DFT results

[mBEEF] AgHfZn2 (space group Fm-3m, No. 225): volume = 16.2 Å3/atom
[PBEsol] Si4C3Ge (space group P-43m), -0.5% biaxial strain in the (001) plane: volume = 12.5 Å3/atom
[r2SCAN] Ag2TiS3 (space group Cc): volume = 22.7 Å3/atom
[r2SCAN] BLaNPt (space group P4/nmm, No. 129): volume = 14.5 Å3/atom
[MS0] HfNb (space group Fd-3m, No. 227): volume = 19.3 Å3/atom
[r2SCAN] Ti2Mg (space group C2/m): volume = 18.8 Å3/atom
[r²SCAN+rVV10] BaCaGe2Zn2 (space group Imm2, No. 44): volume = 24.5 Å3/atom
[PET-OMat-S (machine-learned potential)] In3Ga3Sb5As (space group P3m1): volume = 32.1 Å3/atom
[LDA] OSc6 (space group P-31m, No. 162), under an applied pressure of 2 GPa: volume = 18.9 Å3/atom
[HSE06] BaCaSr4In2O2 (space group I4/mmm): volume = 28.2 Å3/atom
[PBEsol] Bi2SbY3 (space group P-3m1, No. 164): volume = 29.7 Å3/atom
[r2SCAN] K2MgH3F (space group Immm), at 4.5 GPa: volume = 13.8 Å3/atom
[HSE06] Pb7C3 (space group Imm2): volume = 25.9 Å3/atom
[M06-SX] CaF6Ti (space group Fm-3m, No. 225): volume = 17.7 Å3/atom; vs experiment: CaF6Ti (R-3m): volume = 16.99 Å³/atom (diffraction)
[MACE-MPA-0 (machine-learned potential)] O2Ti-II: volume = 10.6 Å3/atom; vs experiment: O2Ti (P42/mnm): volume = 10.38 Å³/atom (diffraction)
[PBEsol] BaCaSe4Sr2 (space group P2/m, No. 10): volume = 30.1 Å3/atom
[PET-OMAD-S+D3(BJ) (machine-learned potential)] BiInS3 (space group C2/m, No. 12): volume = 23.2 Å3/atom
[PBEsol] AlSiTa (space group Fdd2, No. 43): volume = 15.2 Å3/atom
[r²SCAN+D3(BJ)] OTeY (space group Cmce, No. 64): volume = 20.5 Å3/atom
[LC-ωPBE] Ag3TiF7 (space group Cm): volume = 14.7 Å3/atom
[PET-OMat-S (machine-learned potential)] As2Ga3Sb (space group P31m, No. 157): volume = 25.8 Å3/atom
[HSE06+D3(BJ)] Se2Ta (space group R-3m, No. 166), +1% (0001) biaxial strain: volume = 21.0 Å3/atom; vs experiment: unstrained Se2Ta (P63/mmc): volume = 21.75 Å³/atom (diffraction)
[HSE06] Ag3AlZn2 (space group Cmmm, No. 65): volume = 16.1 Å3/atom
[r2SCAN] Ga2S3Se (space group P1, No. 1): volume = 23.2 Å3/atom
[r2SCAN] La2O6ScY (space group P1, No. 1): volume = 15.7 Å3/atom
[rVV10] LiRhF4 (space group Cmmm): volume = 11.4 Å3/atom
[r²SCAN+SOC] Cu2HfNbSi4 (space group P4mm, No. 99): volume = 14.5 Å3/atom
[PBEsol] Cu2Ga3La (space group P6/mmm, No. 191): volume = 16.9 Å3/atom
[r2SCAN] Zn2SnO4 (space group I-42d): volume = 12.7 Å3/atom
[PBEsol] cubic InP (space group F-43m, No. 216), +1.6% strain applied along the [110] axis: volume = 25.6 Å3/atom; vs experiment: unstrained InP (F-43m): volume = 25.41 Å³/atom (diffraction)
[PBEsol] BPSi2 (space group I-42d, No. 122): volume = 15.1 Å3/atom
[WC] Y2HfZrSb2 (space group Immm): volume = 24.5 Å3/atom